According to vdW-DF-cx, GeSi5N8 (Pm) (-3.6% biaxial strain in the (001) plane, other dimensions held) has a mean electron mass of 0.76 electron masses.

According to r2SCAN meta-GGA, α-titanium (P63/mmc) (+1% biaxial strain in the (0001) plane) has a volume of 18 Å³ per atom. As measured, unstrained Ti (P63/mmc) has a volume of 17.64 Å³/atom (diffraction).

According to DFT (PBEsol), Co2NiSi6 (Immm) has a volume of 13 Å³ per atom.

At the PET-OMat-S (machine-learned potential) level, Ni8Ge3Si5 (Cm) (-1.6% uniaxial strain along [010]) shows a volume of 13 Å³ per atom.

At the PBE+D3(BJ) level, WMoS4 (P-6m2) (-1.2% uniaxial strain along [11-20]) shows a volume of 17 Å³ per atom.

At the DFT (PBEsol) level, NaCl-type lithium hydride shows a bulk modulus of 37 GPa. As measured, LiH (Fm-3m) has a bulk modulus of 32.35 GPa (single crystal, 298 K, 7Li isotope, adiabatic).

At the GFN1-xTB (tight binding) level, 10H-silicon carbide (P3m1) (at 15 GPa) shows a hole mass (harmonic mean over directions) of 1.075 m_e. As measured, SiC (6H, P63mc) has a hole mass of 1 m_e (p-type, Hall measurements).

At the r²SCAN+D3(BJ) level, SnMgO2 (Pm) (at 16 GPa) shows a volume of 13 Å³ per atom.

At the DFT (PBE) level, BiMnO2S (P4mm) shows an energy of formation of -1.1 eV per atom.

According to PBE+D3(BJ), SnSeS (P1) (-0.5% biaxial strain in the (001) plane) has a lattice constant a of 6.467 Å, a lattice constant b of 6.468 Å, a lattice constant c of 7.017 Å, a density of 5.305 g/cm³, a mean distance to the nearest neighbour of 2.622 Å and a shortest distance from Se to its first shell of neighbours of 2.695 Å.

According to DFT-LDA, B27 titanium monosilicide (+1% uniaxial strain along [010]) has a density of states within about 0.2 eV of the Fermi level of 0.284 states/eV per atom, an energy relative to the unstrained cell of 0.808 meV/atom and a uniaxial stress, positive in tension of 2.292 GPa.

At the r2SCAN meta-GGA level, LaLuAl2O6 (R32) (+2% biaxial strain in the (0001) plane) shows a calculated band gap of 5.4 eV.

According to DFT (PBE), Ta2NbSi6 (C222) (+1.6% biaxial strain in the (001) plane) has a lattice constant a of 4.884 Å, a lattice constant b of 8.463 Å, a lattice constant c of 6.565 Å, a density of 7.629 g/cm³, a mean distance to the nearest neighbour of 2.585 Å and a shortest distance from Nb to its first shell of neighbours of 2.618 Å.

According to r2SCAN meta-GGA, Ta2S5 (I4/mmm) has a density of 3.654 g/cm³, a mean distance to the nearest neighbour of 2.322 Å, a lattice constant a of 6.482 Å, a lattice constant c of 11.30 Å and a shortest distance from Ta to another atom of 2.276 Å.

According to DFT (PBE), CuGaW2O8 (P2) (-2% uniaxial strain along [100]) has a longest distance from O to its first shell of neighbours of 2.236 Å and a mean transverse strain of 0.602 %.

According to DFT (PBE), Cu2CrSnS4 (I-42m) has a lowest optical phonon at the zone centre (negative if imaginary) of 56.05 cm⁻¹.

According to DFT (PBEsol), YNi4B (P6/mmm) (+3% uniaxial strain along [11-20], other dimensions held) has a calculated band gap of 0.0 eV. When unstrained YNi4B (P6/mmm) is measured, the band gap is 0 eV (a metal, no gap).

According to PBE+D3(BJ), Be3CS (P3m1) (-3.6% biaxial strain in the (0001) plane) has an energy relative to the unstrained cell of 33.27 meV/atom and a mean in-plane stress, positive in tension of -15.74 GPa.

According to PET-OMAD-S (machine-learned potential), Al4As3Sb (R3m) (-2% biaxial strain in the (0001) plane) (remark: without LO-TO splitting) has a top optical phonon of 372 cm⁻¹.

According to WC, InAuO (P4222) has a density of states within about 0.4 eV of the Fermi level of 0.240 states/eV per atom.

According to HSE06 hybrid DFT, Pb2FeSe2Te (P3m1) has a net moment of 0.7 μB per atom.

According to PET-MAD-S 1.6 (machine-learned potential), Na2SrSiS4 (I-42m) has an elastic constant C11 of 70.84 GPa, an elastic constant C12 of 11.48 GPa, an elastic constant C13 of 21.25 GPa, an elastic constant C33 of 63.70 GPa and an elastic constant C44 of 13.96 GPa.

According to optB88-vdW, KCo2In9 (P6/mmm) has a density of states within about 0.4 eV of the Fermi level of 0.389 states/eV per atom.

According to DFT (PBEsol), cubic perovskite strontium zirconate has a mean electron mass of 0.49 electron masses.